Simulation summary

DFT (PBEsol) run on PtPdGe2 [P21/m], (010) surface, 5.5 Å film finished: surface formation energy = 1.38 J m-2
DFT (r2SCAN) run on Fe [Fm-3m], (001) surface, 8.5 Å film (remark: doubtful) finished: surface formation energy = 3.79 J m-2 [measured: Fe (δ, Im-3m): mean surface energy 1.91 J/m² (at melting point, in argon, zero creep)]
DFT (PBEsol) run on InGaSe₂, neutral In_Ga center in a sheet, 48-site supercell (remark: doubtful) finished: conduction band minimum below the vacuum level = 3.65 eV
DFT (PBEsol) run on cristobalite-type BPO₄ [I4̄], Sn_P center, 1 out of 5 finished: net spin magnetic moment per cell = 1 μ_B, maximum local spin moment = 0.137 μ_B
DFT (r2SCAN) run on In2Ga3Sb5 [P1], neutral In vacancy (site 1 of 2), 30-atom cell finished: mean outward NN displacement Δr around the defect = -0.414 Å, maximum atomic displacement in the host lattice = 0.490 Å
DFT-LDA run on Zn₄Se₃S [Cm] finished: cell volume per atom = 21.0 Å3/atom
rev-vdW-DF2 run on 1T-CrTe₂, ultrathin sheet, 2L finished: average nearest-neighbor distance = 2.685 Å, z_max − z_min of the atomic positions = 9.294 Å, mean interlayer distance = 6.111 Å
PBE0@PBE run on GeSi₂N₄ [P2₁/m], (010) slab, 7.4 Å thick film finished: calculated minimum vertical band gap = 3.012 eV
AM05 run on TaWMo₂Si₈ [Pmmm], neutral Va_Si center (next to 4 Mo, 5 Si and 1 Ta), 24-atom supercell, referenced to the pure elements (remark: doubtful: it includes the strain energy of another functional's geometry) finished: E_f = 3.48 eV
DFT (PBEsol) run on C15 HfW₂, Sc_Hf center, 1 out of 8 finished: average DOS within approximately ±0.4 eV of the Fermi level = 0.497 states/eV per atom
SCAN run on B3 AlSb, (110) slab, 6.6 Å thick film finished: ionization potential (IP) = 5.13 eV [measured: ionisation energy 5.22 eV ((110) face)]
DFT (r2SCAN) run on SnSiO4 [Pc], neutral O vacancy (site 2 of 4), 24-atom cell, from the pure elements finished: E_f = 5.24 eV